Q: What does r2SCAN+rVV10 give for K2NiF4-type Ca2O4Si (space group I4/mmm, #139)?
A: The E_form is -3.25 eV atom⁻¹.
Experiment gives Ca2O4Si (β (larnite), P21/c) a formation enthalpy of -2255 kJ/mol (298.15 K).

Q: What does r2SCAN+rVV10 give for the (221) surface of B2 ScCu (space group Pm-3m)?
A: The surface energy per unit area is 1.73 J m-2.

Q: What does DFT-HSE06 give for Bi3GeS6 (space group Cmc21)?
A: The calculated VBM–CBM gap is 0.00 eV.

Task: estimate the HSE06+D3 result for AgBaHoS3 (space group C2/m, #12) (remark: 4f levels left out).
Answer: calculated minimum direct energy gap 1.74 eV

Q: What does DFT-r2SCAN give for AuMo6Se8 (space group R-3, #148)?
A: The E_form is -0.53 eV atom⁻¹.

Task: estimate the a fit to the RPA's screening (on r2SCAN's bands) result for Al2SbAs (space group P-4m2).
Answer: reciprocal screening length 1.15 Å⁻¹

Q: What does the study of doping limits (r2SCAN, against HSE06's band edges) give for HgAl2Te4 (space group I-4)?
A: The upper limit of the Fermi level under n-type doping, measured down from the CBM is 0.23 eV and the p-type dopability limit above the valence band edge is 0.45 eV.

Task: estimate the r2SCAN+rVV10 result for the (010) surface of Au(NO2)(NO3)4 (space group P21/c).
Answer: surface energy per unit area 0.22 J m-2

Q: What does DFT-r2SCAN give for BS2Tl (space group R-3m, #166)?
A: The vertical energy gap from the conduction band edge to the next band up is 0.40 eV, the smallest separation ΔE_min to the next band for near-edge hole states is 0.00 eV, the hole effective mass in the lightest direction is 2.11 m₀, the effective hole mass mh* along the direction of largest mass is 3.54 m₀, the energy separation between the VBM and the opposite-spin valence band edge is 0.00 eV and the splitting between the top two valence bands at the VBM is 0.17 eV.

Q: What does DFT-r2SCAN give for the (0001) surface of Mn2Si (space group P63/mmc) (remark: perhaps lowered by a distortion)?
A: The surface energy per unit area is 1.68 J m-2.

Task: estimate the a hybrid's calculation of manganese's light (HSE06 ΔSCF on r2SCAN+U's structure, scaled to measurement) result for wurtzite-derived N4WZn3.
Answer: Mn²⁺ emission energy 2.069 eV

Task: estimate the DFT-r2SCAN result for AuSi (space group Cmcm, #63).
Answer: ρ 8.49 g/cm³, E_compound − E_competing phases 1 meV per atom, cohesive energy per atom 4.06 eV atom⁻¹ and N(EF) 0.04 per eV per atom

Task: estimate the r2SCAN+rVV10 result for K2Sn2Se5 (space group C2/c).
Answer: E_form -0.86 eV atom⁻¹

Q: What does r2SCANh give for Ag16Ga15S24ScTe8 (space group P1, #1)?
A: The magnetic moment is 0.00 μB per atom.

Q: What does DFT-r2SCAN give for LuO9Ta3 (space group P21/m, #11)?
A: The cell volume per atom is 11.5 Å3/atom.

Q: What does r2SCAN+rVV10 give for the (010) surface of Ca5In2Sb6 (space group Pbam) (remark: may be polar)?
A: The surface energy per unit area is 0.79 J m-2.